Simulation summary

Q: What does HSE06+D3(BJ) give for YSbOS2 (P4/nmm, tetragonal) (remark: without LO-TO splitting)?
A: The highest-frequency Γ mode without LO–TO splitting is 563 cm⁻¹.

Task: estimate the BEEF-vdW result for K5PS (P4/mmm) (remark: without LO-TO splitting).
Answer: highest-frequency Γ mode without LO–TO splitting 172 cm⁻¹

Q: What does BEEF-vdW give for MnFeTe2 (P-4m2, tetragonal) (remark: without LO-TO splitting)?
A: The highest-frequency Γ mode without LO–TO splitting is 272 cm⁻¹.

Task: estimate the HSE06 result for YZrIr2Al (I-4m2, tetragonal) (+1.2% uniaxial strain along [001]) (remark: without LO-TO splitting).
Answer: highest-frequency Γ mode without LO–TO splitting 347 cm⁻¹

Q: What does r²SCAN+rVV10 give for MoSTe (C2/m, monoclinic) (remark: without LO-TO splitting)?
A: The highest-frequency Γ mode without LO–TO splitting is 367 cm⁻¹.

Task: estimate the LDA result for GaAl2Sb3 (Immm, orthorhombic) (remark: without LO-TO splitting).
Answer: highest-frequency Γ mode without LO–TO splitting 235 cm⁻¹

Q: What does r2SCAN give for La2Sc3In2N7 (R3m, rhombohedral) (on the lattice of Y2Sc3In2N7) (remark: without LO-TO splitting)?
A: The highest-frequency Γ mode without LO–TO splitting is 634 cm⁻¹.

Task: estimate the HSE06 result for Rb4HCl2Br (P2/m, monoclinic) (-0.5% uniaxial strain along [100]) (remark: without LO-TO splitting).
Answer: highest-frequency Γ mode without LO–TO splitting 435 cm⁻¹

Q: What does r²SCAN+D3(BJ) give for HfTiSe3Te (P3m1) (remark: without LO-TO splitting)?
A: The highest-frequency Γ mode without LO–TO splitting is 285 cm⁻¹.

Task: estimate the PBEsol result for NaLiCuPS4 (I-4, tetragonal) (+0.8% biaxial strain in the (001) plane) (remark: without LO-TO splitting).
Answer: highest-frequency Γ mode without LO–TO splitting 516 cm⁻¹

Task: estimate the HISS result for NaBHfO4 (I-4, tetragonal) (remark: without LO-TO splitting).
Answer: highest-frequency Γ mode without LO–TO splitting 982 cm⁻¹

Q: What does r2SCAN give for ZrGaAl2 (I4/mmm, tetragonal) (at 10 GPa) (remark: without LO-TO splitting)?
A: The highest-frequency Γ mode without LO–TO splitting is 346 cm⁻¹.

Q: What does PBEsol give for GaAl2As2Sb (I-4m2, tetragonal) (at 3 GPa) (remark: without LO-TO splitting)?
A: The highest-frequency Γ mode without LO–TO splitting is 381 cm⁻¹.

Task: estimate the HSE06 result for KRb3Sr4Bi4 (I4mm, tetragonal) (+2.4% biaxial strain in the (001) plane) (remark: without LO-TO splitting).
Answer: highest-frequency Γ mode without LO–TO splitting 140 cm⁻¹

Task: estimate the PBEsol result for BaIn2O4 (Fd-3m, cubic) (remark: without LO-TO splitting).
Answer: highest-frequency Γ mode without LO–TO splitting 579 cm⁻¹

Q: What does PBEsol give for LaZnGa (P63/mmc, hexagonal) (remark: without LO-TO splitting)?
A: The highest-frequency Γ mode without LO–TO splitting is 194 cm⁻¹.

Q: What does PET-OMat-S (machine-learned potential) give for CoFeSb (P4/nmm, tetragonal) (remark: without LO-TO splitting)?
A: The highest-frequency Γ mode without LO–TO splitting is 233 cm⁻¹.

Task: estimate the PBEsol result for BaLa3Pd (Pm-3m, cubic) (remark: without LO-TO splitting).
Answer: highest-frequency Γ mode without LO–TO splitting 142 cm⁻¹

Q: What does rVV10 give for Mo3S5Te (P31m) (on the lattice of Hf3S5Te) (remark: doubtful: a control may not isolate what it is meant to, or may not be quite as described; without LO-TO splitting)?
A: The highest-frequency Γ mode without LO–TO splitting is 374 cm⁻¹.

Task: estimate the PET-OMat-S (machine-learned potential) result for LiZn2ScSe4 (I-42m) (at 1 GPa) (remark: without LO-TO splitting).
Answer: highest-frequency Γ mode without LO–TO splitting 349 cm⁻¹

Q: What does PBEsol give for Mg6NPSb2 (Fm-3m, cubic) (remark: without LO-TO splitting)?
A: The highest-frequency Γ mode without LO–TO splitting is 510 cm⁻¹.

Task: estimate the PBEsol result for TaRhPtZn (I-4m2, tetragonal) (remark: without LO-TO splitting).
Answer: highest-frequency Γ mode without LO–TO splitting 203 cm⁻¹

Q: What does r2SCAN give for Pb2Zn3Se4Te (R3m) (remark: without LO-TO splitting)?
A: The highest-frequency Γ mode without LO–TO splitting is 207 cm⁻¹.

Task: estimate the PET-OMAD-S (machine-learned potential) result for Ti4CP2N (P-3m1, trigonal) (remark: without LO-TO splitting).
Answer: highest-frequency Γ mode without LO–TO splitting 604 cm⁻¹

Task: estimate the PBEsol result for HgMgS2 (P3m1, trigonal) (remark: without LO-TO splitting).
Answer: highest-frequency Γ mode without LO–TO splitting 329 cm⁻¹

Task: estimate the HISS result for CaCoSn (P4/nmm, tetragonal) (remark: without LO-TO splitting).
Answer: highest-frequency Γ mode without LO–TO splitting 198 cm⁻¹

Q: What does r2SCAN give for K2CdTe2 (Ibam) (remark: without LO-TO splitting)?
A: The highest-frequency Γ mode without LO–TO splitting is 158 cm⁻¹.

Q: What does HSE06 give for Ga3B4P7 (I-4m2, tetragonal) (at 3 GPa) (remark: without LO-TO splitting)?
A: The highest-frequency Γ mode without LO–TO splitting is 754 cm⁻¹.

Q: What does r2SCAN give for 2H beta-CuCNS (-1% biaxial strain in the (10-10) plane) (remark: without LO-TO splitting)?
A: The highest-frequency Γ mode without LO–TO splitting is 2219 cm⁻¹.
When unstrained CuCNS (3-layer polytype, R3m) is measured, the highest zone-centre phonon is 2173 cm⁻¹ (powder, Raman).

Q: What does PBEsol give for TaPt3 (Pm-3m, cubic) (remark: without LO-TO splitting)?
A: The highest-frequency Γ mode without LO–TO splitting is 162 cm⁻¹.

Task: estimate the r2SCAN result for wurtzite-stannite MgCu2SiS4 (+1.5% biaxial strain in the (001) plane) (remark: without LO-TO splitting).
Answer: highest-frequency Γ mode without LO–TO splitting 507 cm⁻¹

Task: estimate the PBEsol result for Hf6PtAl2 (P-62m, hexagonal) (-2% biaxial strain in the (11-20) plane) (remark: without LO-TO splitting).
Answer: highest-frequency Γ mode without LO–TO splitting 329 cm⁻¹